B3LYP gives Cu<sub>12</sub>O<sub>18</sub>Si<sub>5</sub>Sn (#1) a theoretical band gap of 1.91 eV.
HSE06 gives potassium copper chloride (K<sub>4</sub>CuCl<sub>5</sub>) (#63) a theoretical band gap of 4.10 eV.
r2SCAN+rVV10 gives SbSe<sub>2</sub> (#12) a theoretical band gap of 0.89 eV.
r2SCAN+rVV10 predicts that gallium aluminum arsenide (GaAl<sub>4</sub>As<sub>5</sub>) (#82) has a theoretical band gap of 1.74 eV.
HSE06 predicts that calcium zinc zirconium fluoride (CaZnZrF<sub>8</sub>) (#82) has a theoretical band gap of 8.37 eV.
HSE06 predicts that zirconium tin oxide (Zr<sub>3</sub>Sn<sub>7</sub>O<sub>20</sub>) (#10) has a theoretical band gap of 3.16 eV.
r2SCAN gives Al<sub>8</sub>C<sub>3</sub>N<sub>4</sub> (#160) a theoretical band gap of 1.35 eV.
HSE06 predicts that Li<sub>4</sub>N<sub>6</sub>Si<sub>2</sub>Sr<sub>3</sub> (#12) has a theoretical band gap of 3.21 eV.
HSE06 gives Ag3VS4 (Pmn21) a theoretical band gap of 1.32 eV.
r2SCAN gives sodium molybdenum sulfide (Na<sub>2</sub>Mo<sub>2</sub>S<sub>3</sub>) (#2) a theoretical band gap of 1.33 eV.
HSE06 gives Bi<sub>2</sub>STe<sub>2</sub> (#186) a theoretical band gap of 0.73 eV. In experiments on Bi2STe2 (R-3m), the band gap is 0.22 eV (polycrystal, from the Seebeck coefficient against temperature).
r2SCAN+rVV10 gives Ga2SeS (P63mc) a theoretical band gap of 1.64 eV.
HSE06 gives lanthanum iron indium oxide (La<sub>2</sub>FeInO<sub>6</sub>) (#14) a theoretical band gap of 3.51 eV.
HSE06 predicts that Ba<sub>3</sub>GeI<sub>2</sub> (#12) has a theoretical band gap of 0.56 eV.
r2SCAN predicts that Au<sub>16</sub>C<sub>18</sub>PSiZr<sub>36</sub> (#6) has a theoretical band gap of 0.00 eV.
r2SCAN predicts that iron iridium gallium germanide (FeIrGaGe) (#216) has a theoretical band gap of 0.00 eV.